Calculated properties

formula, space group, case, theory, remark, result, experiment
BeHgGe2As4, "Aem2, No. 39", -, DFT (r2SCAN), doubtful: the gap is so narrow that the bands may be inverted, electron effective mass 0.04 mₑ, -
B20 MnGe, -, -2% (111) biaxial strain, SevenNet-0 (machine-learned potential), -, energy difference ΔE with respect to the unstrained lattice 5.989 meV per atom; mean in-plane stress (negative in compression) -3.627 GPa, -
Hf5Mn4Cu, P4/mmm, +2.4% uniaxial strain along [110], hybrid DFT (HSE06), -, magnetization M 0.20 μB per atom, -
Au2CuIn, "Fm-3m, No. 225", -, PET-OMAD-S (machine-learned potential), -, energy difference ΔE with respect to the Pmmn phase 31.50 meV per atom, -
FeN, "I4/mmm, No. 139", -, DFT (PBEsol), doubtful, mean nearest-neighbor separation 2.009 Å, -
Pb2HgSn3S6, "C2/m, No. 12", -, DFT (PBEsol), -, median optical excitation energy 2.179 eV, -
InS, Pnnm, +3.38% shear strain between [010] and [100], HSE06+BSE, -, median optical excitation energy 4.035 eV, -
Ti2Ru4Ni2B, "I4/mmm, No. 139", -, hybrid DFT (HSE06), -, calculated energy band gap 0.00 eV, -
La2Ag3AlSn4, P-4m2, -, DFT (r2SCAN), -, average DOS within approximately ±0.2 eV of the Fermi level 0.211 states/eV per atom, -
BiFe2F9, "P321, No. 150", -, PET-OMat-S (machine-learned potential), not the ground state; doubtful: it relaxed to a cell whose proportions differ from the given one's by over 8%, average volume per atom 16.3 Å^3/atom, -
TaRhCoPt, "Pmmm, No. 47", -, DFT (PBEsol), -, formation enthalpy -0.56 eV per atom, -
HfVS3Se, "Pm, No. 6", -, DFT (r2SCAN), -, magnetization M 0.17 μB per atom, -
MgTl2HfTe4, "P4/nbm, No. 125", -, vdW-DF2, -, ΔE relative to the I-42m configuration 5.205 meV per atom, -
ordered In0.5Ga0.5S, "P3m1, No. 156", -, MACE-MPA-0+D3(BJ) (machine-learned potential), -, wavenumber of the lowest-lying optical phonon at the Brillouin zone centre (negative if imaginary) 22.99 cm-1, -
Ru4Ni, "Immm, No. 71", -, PET-OMat-S (machine-learned potential), -, G_VRH 139.9 GPa; Young's modulus (Voigt–Reuss–Hill average) 357.8 GPa; isotropic Poisson ratio (VRH) 0.279; longitudinal acoustic velocity (polycrystalline average) 6.279 km s⁻¹; polycrystalline shear wave velocity 3.477 km s⁻¹; Debye characteristic temperature from elastic data 486.9 K, -
CdI2-type HfS2, -, -, optB88-vdW, -, C33 43.72 GPa; C44 12.16 GPa; isotropic Poisson ratio (VRH) 0.221, -
C12H11Cl3CoN6, "P-1, No. 2", P = 1 GPa, HSE06+D3(BJ), -, magnetization M 0.09 μB per atom, -
MnAl2GeO6, R3, -, HISS, doubtful, direction-averaged hole mass mh (harmonic mean) 2.706 mₑ, -
Ba2OTe, P4/nmm, -, hybrid DFT (HSE06), doubtful: two programs disagree under PBEsol, mean nearest-neighbor separation 2.786 Å; shortest Ba–X distance (X in the first shell) 2.436 Å, -
Fe4PtPd2Ni3, P4mm, -, MACE-MPA-0 (machine-learned potential), -, bulk modulus B 181 GPa, -
CsIF6, R-3m, -, hybrid DFT (HSE06), -, reflectivity R(λ = 589 nm) 4.620 %; index of refraction at 589 nm 1.548; absorption index k at 589 nm 0.000, -
La2Rh2PdSn3, "Amm2, No. 38", -, DFT (r2SCAN), -, lattice parameter a 4.536 Å; cell length b 4.358 Å; c lattice constant 19.11 Å; D_calc 8.319 g/cm^3; mean nearest-neighbor separation 2.813 Å; shortest La–X distance (X in the first shell) 3.401 Å, -
α-cristobalite GeO2, P41212, +0.8% biaxial strain in the (100) plane, GLLB-SC, -, calculated energy band gap 6.61 eV, "unstrained GeO2 (rutile, P42/mnm): band gap 4.68 eV"
RbLi2BrCl2, "Immm, No. 71", -, SevenNet-l3i5 (machine-learned potential), -, formation enthalpy -1.82 eV per atom, -
YAuZn4, "F-43m, No. 216", keeping the YRhZn4 lattice, WC, -, calculated energy band gap 0.00 eV, -
Mg4RuAu3, "P4/mmm, No. 123", -, BEEF-vdW, -, average volume per atom 17.7 Å^3/atom, -
CsCl-type MnPd, -, -2% (111) biaxial strain, MS1, not the ground state, magnetization M 2.29 μB per atom, -
Cr3RuAl4, "P4/mmm, No. 123", -, PBEsol+DMFT, -, calculated energy band gap 0.00 eV, -
AuSe2Br6, P-1, -, rev-vdW-DF2, -, average DOS within approximately ±0.2 eV of the Fermi level 0.328 states/eV per atom, -
SiC, P-4m2, -, DFT (r2SCAN), -, average volume per atom 10.6 Å^3/atom, SiC (R3m): volume 10.35 Å³/atom (diffraction)
monoclinic benzene (C6H6), -, -, HSE06+D3, -, D_calc 1.131 g/cm^3; mean nearest-neighbor separation 1.083 Å; interaxial angle β in the conventional cell 111.5 °; shortest C–X distance (X in the first shell) 1.083 Å; d_max from C to its first coordination shell 1.083 Å, -
Li5PSe, "P4/mmm, No. 123", -, hybrid DFT (HSE06), doubtful, direction-averaged hole mass mh (harmonic mean) 0.442 mₑ, -